* LaNiGe2 in R-3m: HSE12s DOS near EF (about ±0.2 eV) 0.295 states/eV per atom, Fermi-surface average of vF 6.670 10⁵ m/s
* YNi2Ga2C in P4/mmm: DFT (PBEsol) DOS near EF (about ±0.2 eV) 0.436 states/eV per atom, G_VRH 79.36 GPa, VRH Young's modulus 203.2 GPa, second-order elastic constant C11 271.0 GPa, second-order elastic constant C12 109.9 GPa, second-order elastic constant C13 94.91 GPa
* MgSc2Hf in P4/mmm: HSE06 hybrid DFT DOS near EF (about ±0.2 eV) 0.674 states/eV per atom, Fermi-surface average of vF 3.070 10⁵ m/s, G_VRH 40.59 GPa, VRH Young's modulus 100.0 GPa, second-order elastic constant C11 136.7 GPa, second-order elastic constant C12 6.16 GPa
* LiAg in R-3m: DFT-LDA DOS near EF (about ±0.2 eV) 0.322 states/eV per atom, Fermi-surface average of vF 10.01 10⁵ m/s, isotropically averaged Drude plasma energy 7.711 eV, basal-plane Drude plasma energy ħω_p 8.240 eV, c-axis Drude plasma frequency 6.526 eV, orientationally averaged ρλ figure of merit 9.039 10⁻¹⁶ Ω m²
* rock salt ZrN in Fm-3m, [001]–[110] shear strain: +2.25%: optPBE-vdW DOS near EF (about ±0.2 eV) 0.343 states/eV per atom, Fermi-surface average of vF 9.790 10⁵ m/s, strain energy per atom 1.869 meV atom⁻¹, tangential stress 2.342 GPa
* SrYGa4 in I-4m2: r2SCAN+SOC DOS near EF (about ±0.2 eV) 0.523 states/eV per atom
* Nb4Mo3Ru in Pmmm: HSE06 hybrid DFT DOS near EF (about ±0.2 eV) 0.414 states/eV per atom, G_VRH 95.00 GPa, VRH Young's modulus 252.1 GPa, ν (Hill average) 0.327, isotropic aggregate VP 6.161 km/s, transverse elastic wave velocity in the polycrystal 3.124 km/s
* NbRu3 in Pmm2: DFT (PBEsol) DOS near EF (about ±0.2 eV) 1.066 states/eV per atom, Fermi-surface average of vF 3.636 10⁵ m/s, isotropically averaged Drude plasma energy 6.053 eV, orientationally averaged ρλ figure of merit 6.345 10⁻¹⁶ Ω m²
* CuPdAg4 in C2/m: optB86b-vdW DOS near EF (about ±0.2 eV) 0.306 states/eV per atom
* TaNb2Ru in F-43m: r2SCAN meta-GGA DOS near EF (about ±0.2 eV) 0.588 states/eV per atom, Fermi-surface average of vF 5.101 10⁵ m/s, isotropically averaged Drude plasma energy 5.822 eV, orientationally averaged ρλ figure of merit 9.607 10⁻¹⁶ Ω m²
* Ta3NbC2N2 in Pmm2: DFT (PBEsol) DOS near EF (about ±0.2 eV) 0.518 states/eV per atom, G_VRH 198.3 GPa, VRH Young's modulus 495.1 GPa, ν (Hill average) 0.248, isotropic aggregate VP 6.738 km/s, transverse elastic wave velocity in the polycrystal 3.901 km/s
* Ti2MoCu in P4/mmm, in the unit cell of Ti2MoAl: HSE06 hybrid DFT DOS near EF (about ±0.2 eV) 0.708 states/eV per atom, Fermi-surface average of vF 4.219 10⁵ m/s
* Sn3Si6C in Imm2, (001) biaxial strain, ε∥ = +3%, ε⊥ = 0: TASK DOS near EF (about ±0.2 eV) 0.136 states/eV per atom
* L12 NbIr3, uniaxial [110] strain of +3%, laterally clamped: r2SCAN+D3(BJ)-ATM DOS near EF (about ±0.2 eV) 0.363 states/eV per atom, Fermi-surface average of vF 6.353 10⁵ m/s, strain energy per atom 25.37 meV atom⁻¹, uniaxial stress (+ tensile, − compressive) 17.45 GPa
* Ga2Al2N3Sb in Cm: SOGGA DOS near EF (about ±0.2 eV) 0.193 states/eV per atom
* HfAuIn in P4/nmm: optB86b-vdW DOS near EF (about ±0.2 eV) 0.374 states/eV per atom
* Cu2NiPt in P4/mmm, in the unit cell of Cu2NiCo: DFT-LDA (remark: doubtful: the average over energy may be far from the value at the Fermi level itself, and can even change the other way) DOS near EF (about ±0.2 eV) 0.986 states/eV per atom
* TiPt4Al in Cmmm: WC DOS near EF (about ±0.2 eV) 0.437 states/eV per atom
* infinite-layer SrCuO2 in P4/mmm, +2.25% uniaxial strain along [100], other dimensions held: DFT-LDA DOS near EF (about ±0.2 eV) 0.189 states/eV per atom, Fermi-surface average of vF 6.495 10⁵ m/s
* La3Te2S in P-3m1: HSE06 hybrid DFT DOS near EF (about ±0.2 eV) 0.530 states/eV per atom, G_VRH 28.28 GPa, VRH Young's modulus 74.27 GPa, second-order elastic constant C11 103.1 GPa, second-order elastic constant C12 36.91 GPa, second-order elastic constant C13 57.98 GPa
* SnAs in P63/mmc: DFT (PBEsol) DOS near EF (about ±0.2 eV) 0.227 states/eV per atom, Fermi-surface average of vF 6.312 10⁵ m/s
* quaternary Heusler CrFeCoGa in F-43m: MGGAC (remark: doubtful: the cells may be in different spin or electronic states, so their differences needn't come from the stated change) DOS near EF (about ±0.2 eV) 1.103 states/eV per atom, Fermi-surface average of vF 2.125 10⁵ m/s, spin polarization near EF -25.32 %, maximum atom-resolved spin moment 2.323 μB
* MnP-type WP in Pnma, uniaxial [100] strain of +2%, laterally clamped: HSEsol DOS near EF (about ±0.2 eV) 0.297 states/eV per atom
* Au5GaSb in P4/mmm: DFT (PBEsol) DOS near EF (about ±0.2 eV) 0.263 states/eV per atom
* Sc4TiN4 in I4/m: DFT (PBEsol) DOS near EF (about ±0.2 eV) 0.372 states/eV per atom, G_VRH 128.6 GPa, VRH Young's modulus 311.4 GPa, second-order elastic constant C11 354.3 GPa, second-order elastic constant C12 85.53 GPa, second-order elastic constant C13 93.54 GPa
* Ta2MoIr in Fm-3m: GW (G0W0 from PBEsol) DOS near EF (about ±0.2 eV) 0.657 states/eV per atom, Fermi-surface average of vF 4.218 10⁵ m/s
* IrGe2 in Pnnm: SG4 DOS near EF (about ±0.2 eV) 0.407 states/eV per atom
* body-centered cubic Li, uniaxial [001] strain of +2.4%: WC DOS near EF (about ±0.2 eV) 0.484 states/eV per atom, Fermi-surface average of vF 8.411 10⁵ m/s, isotropically averaged Drude plasma energy 6.652 eV, basal-plane Drude plasma energy ħω_p 6.661 eV, c-axis Drude plasma frequency 6.633 eV, orientationally averaged ρλ figure of merit 9.640 10⁻¹⁶ Ω m²; vs experiment: unstrained Li (Im-3m): plasma energy 6.4 eV (by fitting optical data), plasma energy 6.4 eV (Drude fit to optical data)
* NbZn2Si in P4/mmm: DFT (PBEsol) DOS near EF (about ±0.2 eV) 0.498 states/eV per atom, Fermi-surface average of vF 5.297 10⁵ m/s, G_VRH 64.26 GPa, VRH Young's modulus 168.1 GPa, second-order elastic constant C11 225.0 GPa, second-order elastic constant C12 105.6 GPa
* CdCu4O5 in I-4m2: r2SCAN meta-GGA DOS near EF (about ±0.2 eV) 0.989 states/eV per atom
* Y2PtAu in Fm-3m: HSE06 hybrid DFT DOS near EF (about ±0.2 eV) 0.499 states/eV per atom, Fermi-surface average of vF 8.072 10⁵ m/s
* ScMnNiPt in F-43m: r2SCAN meta-GGA DOS near EF (about ±0.2 eV) 0.637 states/eV per atom, Fermi-surface average of vF 5.081 10⁵ m/s, spin polarization near EF -24.24 %, maximum atom-resolved spin moment 4.185 μB